First-principles data

According to HSEsol, ScF3 (scandium(III) fluoride) (Pm-3m) has a calculated energy band gap of 8.59 eV.

At the HSEsol level, cubic lanthanum scandium oxide shows a calculated min. direct gap of 4.126 eV. Experimentally, LaScO3 (Pnma) has a band gap of 6.0 eV (onset of optical conductivity).

At the LDA level, SnPbCs2Br6 (P4/m) (at a pressure of 4 GPa) shows a unit cell dimension a of 7.539 Å, a unit-cell edge length c of 5.691 Å, a ρ of 5.499 g/cm^3, an average distance from each atom to its closest neighbor of 2.909 Å and an average distance from the Br site to its 2 nearest neighbors of 2.810 Å.

According to PBE+D3(BJ), PbSiP2 (P3m1) has a unit cell dimension a of 3.720 Å, a unit-cell edge length c of 8.466 Å, a ρ of 4.864 g/cm^3 and an average distance from each atom to its closest neighbor of 2.347 Å.

According to PBEsol, Ti2HfBa3O9 (P4mm) has a calculated energy band gap of 1.78 eV.

At the PBEsol level, PtNi (Pm-3m) (in the NiHg lattice) (remark: doubtful) shows a mean carrier speed at the Fermi energy of 2.313 10⁵ m/s.

At the PBE level, SnPb4Se5 (I4/mmm) ((001)-plane biaxial strain: -1%) shows a V/N of 29.1 Å3/atom.

At the rev-vdW-DF2 level, tetragonal bismuth(III) oxybromide (P4/nmm) (+1.5% axial strain in the [100] direction) (remark: doubtful) shows an orientationally averaged effective hole mass (harmonic average) of 1.179 m_0.